DFT results

Compound; Space group; observed; Theory; V/N [Å^3/atom]
LaIr2; No. 227; volume 18.92 Å³/atom (diffraction); HSE06 hybrid DFT; 19
GdB6; No. 221; volume 9.93 Å³/atom (diffraction); DFT (PBEsol); 10